[LDA] Sr2ScTaO6 (Pmm2) (remark: doubtful): volume per atom = 13 Å³ per atom
[PBE] Sn3Ge7 (R3m), +2.25% biaxial strain in the (0001) plane: volume per atom = 29 Å³ per atom
[vdW-DF] TiNbO4 (I-4m2), -1.2% biaxial strain in the (001) plane: volume per atom = 13 Å³ per atom
[AM05] MnNbP2 (P-3m1), at 4.5 GPa: volume per atom = 13 Å³ per atom
[PBEsol] ordered Mg0.25Cd0.25Zn0.5S (P3m1), (0001) in-plane biaxial strain of +2%: volume per atom = 22 Å³ per atom
[PBEsol] Ba2LaTaO6 (C2/m), (001) in-plane biaxial strain of -1%: volume per atom = 16 Å³ per atom
[SevenNet-l3i5 (machine-learned potential)] NdNiO3 (Pm-3m), at 3 GPa: volume per atom = 11 Å³ per atom [experiment: NdNiO3 (Pnma) at ambient pressure: volume 11.04 Å³/atom (diffraction)]
[r2SCAN+D3(BJ)] Al2NP (P-6m2): volume per atom = 21 Å³ per atom
[PBEsol] Co6HfZr2Si6 (C2/m), -0.8% biaxial strain in the (001) plane: volume per atom = 13 Å³ per atom
[PBE] Cu, uniaxial strain ε = +0.8% along [111]: volume per atom = 12 Å³ per atom [experiment: unstrained Cu (Fm-3m): volume 11.81 Å³/atom (diffraction)]
[revPBE] ordered W0.5Mo0.5Se3 (P4/mmm): volume per atom = 31 Å³ per atom
[r2SCAN] Tl4PbTe3 (I4/mcm): volume per atom = 33 Å³ per atom [experiment: volume 31.96 Å³/atom (diffraction)]
[PET-OMat-S (machine-learned potential)] Fe4CoPt2Ni (Cm), (001) in-plane biaxial strain of -2.25%: volume per atom = 12 Å³ per atom
[PBEsol] ordered Sn0.125Si0.875 (P-43m): volume per atom = 22 Å³ per atom
[r2SCAN] CoPt3Si4 (Pm), (001) in-plane biaxial strain of +0.5%: volume per atom = 14 Å³ per atom
[PBEsol] WMoSi4 (C2/m), -4.5% biaxial strain in the (001) plane: volume per atom = 12 Å³ per atom
[SevenNet-0+D3(BJ) (machine-learned potential)] ordered Zn0.5Hg0.5I2 (P-4m2), uniaxial strain ε = -1.6% along [100]: volume per atom = 38 Å³ per atom
[LDA] 1T-SnSe2 (P-3m1): volume per atom = 24 Å³ per atom [experiment: volume 25.73 Å³/atom (diffraction)]
[PBE] Ti3AlN4 (Pm-3m): volume per atom = 9 Å³ per atom
[PBE+D3(BJ)] ordered W0.25Mo0.75S0.25Se1.75 (P3m1): volume per atom = 19 Å³ per atom
[MACE-MPA-0 (machine-learned potential)] Ta2W2Mo (Fmm2): volume per atom = 17 Å³ per atom
[PET-MAD-S 1.6 (machine-learned potential)] Sn3C5Si4 (P3m1): volume per atom = 15 Å³ per atom
[SevenNet-l3i5 (machine-learned potential)] Pb2ZrNbO6 (P4mm), at 7.5 GPa: volume per atom = 14 Å³ per atom
[PBE] NiSi (Pmmn), (001) in-plane biaxial strain of +1.5%: volume per atom = 12 Å³ per atom [experiment: unstrained NiSi (Pnma): volume 12.09 Å³/atom (diffraction)]